formula; symmetry; case; functional; remark; result; experimental value
TaZrCN; P4/mmm; -; DFT-PBEsol; -; "near-Fermi-level density of states (DOS, window half-width ≈ 0.2 eV) 0.319 states/eV per atom; avg. Fermi velocity v_F 8.918 10⁵ m/s"; -
ordered In0.5Al0.5Sb; Cm; +1% uniaxial strain along [010]; DFT (LDA); -; near-Fermi-level density of states (DOS, window half-width ≈ 0.4 eV) 0.527 states/eV per atom; -
gallium orthotantalate; I41/amd; -; MACE-MPA-0 (machine-learned potential); -; "single-crystal elastic constant C44 67.56 GPa; ν_VRH 0.344; longitudinal wave velocity of the polycrystalline aggregate 6.661 km s⁻¹; polycrystalline shear wave velocity 3.252 km s⁻¹; elastic-constant Debye temperature T_D 484.2 K"; -
BST 50/50; Amm2; -; TPSS; doubtful: it includes the strain energy of another functional's geometry; ΔH_f -3.17 eV per atom; -
4H-carborundum; P63mc; -0.75% biaxial strain in the (0001) plane; DFT-PBE; -; "cell length a 3.071 Å; c-axis length 10.14 Å; ρ_calc 3.215 g/cm^3; average nearest-neighbor distance 1.884 Å; minimum distance from Si to its nearest neighbors 1.882 Å; distance from silicon to the furthest atom in its first coordination sphere 1.903 Å"; unstrained SiC (4H, P63mc): a = 3.079, c = 10.073 Å, density = 3.2 g/cm³
CaMnBi2; P4/nmm; +1.5% shear strain between [110] and [001]; DFT-r2SCAN; not the ground state; net magnetic moment μ 1.09 μB per atom; -
ordered InP0.5As0.5; R3m; +2.4% biaxial strain in the (0001) plane; PET-OMAD-S (machine-learned potential); -; average volume per atom 27.7 Å³/atom; -
Mg2Co2OF6; Fd-3m; -; PBE+U; -; ΔH_f -2.72 eV per atom; -
BaSrZrSnO6; F-43m; +1.6% biaxial strain in the (001) plane; DFT-PBEsol; -; "ρ_calc 6.164 g/cm^3; average nearest-neighbor distance 2.235 Å; minimum distance from O to its nearest neighbors 2.032 Å; distance from oxygen to the furthest atom in its first coordination sphere 2.097 Å; out-of-plane strain ε_⊥ for the (001) orientation -0.859 %"; -
lead zirconate titanate 50/50; P4mm; +1.6% biaxial strain in the (001) plane; DFT-PBEsol; -; "hole effective mass m_h* harmonically averaged over directions 0.536 m_e; E_strain 3.853 meV/atom; average in-plane stress (σ_xx + σ_yy)/2 (tensile > 0) 3.044 GPa"; -
Hg6S5Se; P3m1; -; PET-MAD-S 1.6 (machine-learned potential); -; bulk modulus 52 GPa; -
Pd2AgCu; Fm-3m; -; DFT-PBE; -; average volume per atom 15.3 Å³/atom; -
EuSn3; Pm-3m; -; DFT-PBEsol; not the ground state; net magnetic moment μ 1.70 μB per atom; -
C15 ZrMo2; -; -; DFT-PBE; -; average volume per atom 18.3 Å³/atom; volume = 18.36 Å³/atom (diffraction)
YAgSTe; Pmm2; -; DFT-r2SCAN; -; ΔH_f -1.25 eV per atom; -
NbVP2; Imm2; -; DFT-PBE; -; distance from vanadium to the furthest atom in its first coordination sphere 2.454 Å; -